Computed values

PBE0 predicts that Rb4Ge(P2S6)2 (#15) has a calculated Eg (direct) of 4.15 eV.
HSE06 predicts that Li2In2SiS6 (#9) has a calculated Eg (direct) of 3.32 eV. In the lab, Li2In2SiS6 (Cc) shows a band gap of 3.61 eV.
vdW-DF3-opt2 predicts that TlGaTe2 (#140) has a lattice parameter along the a axis of 8.438 angstrom and a lattice parameter c of 6.872 angstrom. As measured, it has a = 8.43, c = 6.858 Å (TlSe type, 298 K, X-ray powder diffraction).
rVV10 predicts that TbPO4 (I41/amd) has a lattice parameter along the a axis of 6.974 angstrom and a lattice parameter c of 6.131 angstrom. Experiment gives it a = 6.942, c = 6.064 Å (diffraction).
HSEsol predicts that NaCl-type ThN has a V/N of 16.7 Å³ per atom. Measurements on it find a volume of 17.01 Å³/atom (diffraction).
r2SCAN gives FeB-type ZrSi a V/N of 17.7 Å³ per atom. Experiment gives it a volume of 17.41 Å³/atom (diffraction).
B3LYP gives orthorhombic GdAlO3 (remark: in its own antiferromagnetic order) a magnetic moment per atom of 0.00 μ_B/atom.
r2SCAN gives delta′-LiAl3 an energy of cohesion of 3.17 eV atom⁻¹.
PBE+D3 predicts that Cr (Im-3m) has a bulk modulus of 220 GPa. Experiment gives it a bulk modulus of 160 GPa (bcc).
r2SCAN0 gives lawrencite (FeCl2) (R-3m) (remark: in its own antiferromagnetic order) a magnetic moment per atom of 0.00 μ_B/atom. When it is measured, the saturation moment per atom is 1.467 μB (single crystal, in a saturating field, 4.2 K, saturation magnetisation above the metamagnetic transition).
RPBE gives spinel CuRh2S4 (#227) a formation energy per atom of -0.37 eV atom⁻¹.
rev-vdW-DF2 predicts that hcp Ho has an elastic stiffness coefficient c33 of 90.9 GPa, an elastic stiffness coefficient c44 of 27.0 GPa and an elastic stiffness coefficient c66 of 26.9 GPa. In the lab, Ho (P63/mmc) shows a C33 of 81.1 GPa (hcp, 300 K) and a C44 of 25.9 GPa (295 K, measured values compiled by Hearmon).
HSEsol gives CdCl2-type MnCl2 a lattice parameter along the a axis of 3.660 angstrom and a lattice parameter c of 18.744 angstrom. Measurements on it find a = 3.711, c = 17.59 Å (scacchite, rhombohedral).
AM05 predicts that face-centered cubic Ag has an elastic stiffness coefficient c33 of 141 GPa, an elastic stiffness coefficient c44 of 54.4 GPa and an elastic stiffness coefficient c66 of 54.4 GPa. Experimentally, Ag (Fm-3m) has a C44 of 44 GPa (fcc, single crystal).
MACE-MPA-0 (a learned potential that was trained on PBE), at its own relaxed structure and not DFT's predicts that cotunnite-type CaH2 (Pnma) has a V/N of 12.0 Å³ per atom. In experiments on it, the volume is 11.98 Å³/atom (diffraction).
r2SCAN+D3 predicts that columbite CoNb2O6 has a V/N of 11.2 Å³ per atom. In the lab, it shows a volume of 11.32 Å³/atom (diffraction).
r2SCAN gives Sr2Co2O5 (Ima2) a V/N of 13.3 Å³ per atom. Experiment gives it a volume of 13.36 Å³/atom (diffraction).
BLYP predicts that Ni2VGa (#225) has a V/N of 12.8 Å³ per atom. Experiment gives Ni2VGa (Fm-3m) a volume of 12.23 Å³/atom (diffraction).
mBJ gives YCd4O(BO3)3 (Cm) (on the r2SCAN structure) a calculated Eg (direct) of 4.42 eV.
B3LYP gives Yb (Fm-3m) a lattice parameter along the a axis of 5.515 angstrom. Experiment gives Yb (Fm-3m) a = 5.46 Å (fcc, 298 K).
HSE06 gives rock-salt PbTe a G_iso of 26.9 GPa, an isotropic Young's modulus of 66.5 GPa, an isotropic Poisson's ratio of 0.237, an elastic stiffness coefficient c11 of 116 GPa, an elastic stiffness coefficient c12 of 5.3 GPa and an elastic stiffness coefficient c13 of 5.3 GPa. In the lab, PbTe (Fm-3m) shows a shear modulus of 21.1 GPa (300 K, from measured sound speeds, ultrasonic pulse-echo), a Young's modulus of 56 GPa (cubic, polycrystal, 293 K, isotropic average from single-crystal data), a Poisson's ratio of 0.26, a C11 of 107.5 GPa (single crystal) and a C12 of 7.7 GPa (single crystal, 298 K, adiabatic).
r2SCAN0 gives Cs3Sb2I9 (P-3m1) a lattice parameter along the a axis of 8.527 angstrom and a lattice parameter c of 10.482 angstrom. As measured, Cs3Sb2I9 (P-3m1) has a = 8.435, c = 10.39 Å (diffraction).
AM05 predicts that CsCl-type CsBr (Pm-3m) has a long-wavelength transverse optical (TO) phonon frequency of 55.3 1/cm. As measured, CsBr (Pm-3m) has a zone-centre TO phonon of 73 cm⁻¹ (CsCl type, infrared reflectivity oscillator fit).
HSEsol gives TlTaS3 (#62) a calculated VBM–CBM gap of 0.89 eV. In the lab, TlTaS3 (Pnma) shows an optical gap of 0.78 eV (at an unstated temperature).
revPBE+D3 predicts that double perovskite Ca2InNbO6 has a V/N of 12.6 Å³ per atom. Measurements on it find a volume of 12.52 Å³/atom (diffraction).
r2SCAN+rVV10 gives gamma-CsPbI3 (#62) a lattice parameter along the a axis of 9.057 angstrom, a unit-cell edge length b of 12.462 angstrom and a lattice parameter c of 8.275 angstrom. Experimentally, it has a = 10.455, b = 4.801, c = 17.773 Å (powder X-ray diffraction, on the paper's own axes).
optB88-vdW gives LiAlSi2O6 (#15) a G_iso of 79.2 GPa, an isotropic Young's modulus of 200 GPa, an isotropic Poisson's ratio of 0.262, an elastic stiffness coefficient c11 of 216 GPa, an elastic stiffness coefficient c12 of 91.5 GPa and an elastic stiffness coefficient c13 of 103 GPa. Experimentally, it has a shear modulus of 72 GPa (spodumene, single crystal, 298 K, isotropic aggregate value) and a Poisson's ratio of 0.26 (spodumene, isotropic Voigt-Reuss-Hill average from single-crystal elastic constants). Experimentally, LiAlSi2O6 (keatite type, P41212) has a Young's modulus of 118 GPa (ceramic).
optB86b-vdW gives rock-salt ZrC (#225) a formation energy per atom of -0.97 eV atom⁻¹. In experiments on ZrC (Fm-3m), the formation enthalpy is -44.4 kcal/mol (298 K).
r2SCAN+D4 predicts that antifluorite Li2Se (#225) has a V/N of 17.7 Å³ per atom. When Li2Se (Fm-3m) is measured, the volume is 18.05 Å³/atom (diffraction).
r2SCAN+D4, with HSE06's ε∞ predicts that CoGa2O4 (Imma) has a static dielectric constant ε0 of 10.4. When CoGa2O4 (spinel, Fd-3m) is measured, the static permittivity is 9.2.
MS2 gives NaCl-type TmAs a formation energy per atom of -1.57 eV atom⁻¹. In experiments on it, the formation enthalpy is -72.8 kcal/mol, or -1.58 eV/atom (NaCl structure).
BEEF-vdW gives rhombohedral CrBr3 a formation energy per atom of -0.85 eV atom⁻¹. When it is measured, the formation enthalpy is -433 kJ/mol (298 K).